{"formula": "Zr5Te4", "sg": "I4/m", "xc": "r²SCAN", "density of states within about 0.2 eV of the Fermi level [states/eV per atom]": 0.593}
{"formula": "WTiMo2S8", "sg": "Imm2", "case": "neutral W-on-Mo antisite, 24-site supercell, all Δμ = 0 relative to the elemental phases", "xc": "rVV10", "formation energy [eV]": 0.18}
{"formula": "Cd3HgSeTe3", "sg": "Cm", "xc": "Stillinger-Weber (force field)", "remark": "without LO-TO splitting", "highest zone-center phonon frequency [cm⁻¹]": 224}
{"formula": "Au4Al3 (110)", "sg": "I4/mmm", "case": "4.9 Å thick", "xc": "r²SCAN", "surface energy [J/m²]": 0.66}
{"formula": "CrIr3", "sg": "Pm-3m", "case": "Nb substituting for Cr, 1 in 8", "xc": "BEEF-vdW", "density of states within about 0.4 eV of the Fermi level [states/eV per atom]": 0.784, "spin polarisation near the Fermi level [%]": 36.57, "largest spin moment on one atom [μB]": 1.894}
{"formula": "V3W3Mo2 (010)", "sg": "Immm", "case": "6.5 Å thick", "xc": "r²SCAN", "mean distance to the nearest neighbour [Å]": 2.637, "distance between the film's outermost nuclei [Å]": 4.346, "shortest distance between two atoms [Å]": 2.618}
{"formula": "Sc5Ga2N7", "sg": "C2/m", "case": "(001) surface, 13.7 Å film", "xc": "MACE-MPA-0 (machine-learned potential)", "surface energy [J/m²]": 1.83}
{"formula": "ScIn3Zn2N2", "sg": "Amm2", "xc": "GGA-PBEsol", "formation energy [eV per atom]": -0.18}
{"formula": "Ca2Pd", "sg": "P-62m", "xc": "PET-OMat-S (machine-learned potential)", "bulk modulus [GPa]": 37}
{"formula": "UNCl", "sg": "P4/nmm", "case": "Ta substituting for U, 1 in 8", "xc": "GGA-PBEsol", "substitution energy [eV]": 2.19}
{"formula": "ScZr4N4", "sg": "I4/m", "case": "Y on the Sc site, 1 in every 4 substituted", "xc": "GGA-PBEsol", "substitution energy [eV]": 0.53}
{"formula": "CaSbO4", "sg": "P-1", "xc": "MACE-MPA-0 (machine-learned potential)", "formation energy [eV per atom]": -2.06}
{"formula": "CsClF2", "sg": "C2/m", "case": "Br on the Cl site, 1 in every 8 substituted", "xc": "GGA-PBEsol", "substitution energy [eV]": -0.39}
{"formula": "TiNbMoCo (010)", "sg": "Imm2", "case": "6.4 Å thick", "xc": "r²SCAN", "surface energy [J/m²]": 2.43}
{"formula": "Ta3Mo2", "sg": "R-3m", "xc": "r2SCAN+D3(BJ)-ATM", "density of states within about 0.4 eV of the Fermi level [states/eV per atom]": 0.730}
{"formula": "ErFe2Si2", "sg": "I4/mmm", "xc": "GGA-PBEsol", "lattice constant a [Å]": 3.888, "lattice constant c [Å]": 9.488, "density [g/cm³]": 7.758, "mean distance to the nearest neighbour [Å]": 2.400, "shortest distance between two atoms [Å]": 2.245, "expt.": "a = 3.882, c = 9.876 Å (293 K, powder diffraction)"}
{"formula": "Co2Pt2Ni3 (11-20)", "sg": "R3m", "case": "6.5 Å thick", "xc": "SevenNet-l3i5 (machine-learned potential)", "surface energy [J/m²]": 2.07}
{"formula": "Ca5Zn4Ge", "case": "film with its surfaces parallel to the (110) planes, ~10 Å thick, indexed on the ordered crystal's axes", "xc": "rev-vdW-DF2", "work function [eV]": 3.23}
{"formula": "CoPt2Ni (100)", "sg": "I4/mmm", "case": "3.8 Å thick", "xc": "HSE", "remark": "doubtful: the cells may be in different spin or electronic states, so their differences needn't come from the stated change", "density of states within about 0.2 eV of the Fermi level [states/eV per atom]": 0.369, "spin polarisation near the Fermi level [%]": -40.10, "largest spin moment on one atom [μB]": 2.511}
{"formula": "Ba2Nb5O9", "sg": "P4/mmm", "case": "K on the Ba site, 1 in every 4 substituted", "xc": "PET-MAD-S 1.6 (machine-learned potential)", "substitution energy [eV]": 1.65}
{"formula": "wurtz-stannite Cu2MnSiS4", "case": "neutral missing Mn atom, 32-site supercell, all Δμ = 0 relative to the elemental phases", "xc": "GGA-PBEsol", "formation energy [eV]": 1.27}
{"formula": "In2Al5GeSb6", "sg": "P1", "case": "widely separated impurity pair", "xc": "PET-OMat-S+D3(BJ) (machine-learned potential)", "remark": "doubtful: the cells may differ in a second way, such as a distortion that only some of them made, so their differences needn't come from the stated change", "interaction energy of the pair (negative for attraction) [eV]": 0.254}
{"formula": "NbCo4Ni", "sg": "F-43m", "case": "neutral Nb-on-Co antisite, 24-atom cell", "xc": "r2SCAN+rVV10", "density of states within about 0.4 eV of the Fermi level [states/eV per atom]": 0.966, "spin polarisation near the Fermi level [%]": -49.21, "net spin moment of the cell [μB]": 21.51, "largest spin moment on one atom [μB]": 1.813}
{"formula": "MgZnO2", "sg": "Pmc2_1", "xc": "r²SCAN", "lattice constant a [Å]": 3.260, "lattice constant b [Å]": 11.25, "lattice constant c [Å]": 5.152}
{"formula": "MgCdSSe (010)", "sg": "Cm", "case": "8.3 Å thick", "xc": "LDA", "ionization potential [eV]": 6.23}
{"formula": "HfRh4Ga3", "sg": "P4/mmm", "case": "Si substituting for Ga (site 2 of 3), 1 in 12", "xc": "r²SCAN", "lattice constant a [Å]": 4.173, "lattice constant c [Å]": 6.602, "mean distance from the doped site to its 14 nearest neighbours [Å]": 2.844, "change in volume per atom [%]": -0.241}
{"formula": "ZrSe", "sg": "P6_3/mmc", "xc": "r²SCAN", "theoretical band gap [eV]": 0.00}
{"formula": "SrAu3 (11-20)", "sg": "R-3m", "case": "11.7 Å thick", "xc": "HISS", "work function [eV]": 3.98}
{"formula": "BaAg2SnS2Se2", "sg": "C2", "xc": "GGA-PBEsol", "volume [Å³ per atom]": 25.7}
{"formula": "PtNb2S4Se2", "sg": "C2/m", "xc": "rVV10", "volume [Å³ per atom]": 20.9}
{"formula": "In2Ga4P5Sb", "sg": "Cm", "xc": "HSE", "theoretical widest gap near the Fermi level [eV]": 1.204, "theoretical gap between filled and empty levels [eV]": 1.204}
{"formula": "HfPo (11-20)", "sg": "P6_3/mmc", "case": "3.7 Å thick", "xc": "r2SCAN+SOC", "density of states within about 0.4 eV of the Fermi level [states/eV per atom]": 1.284}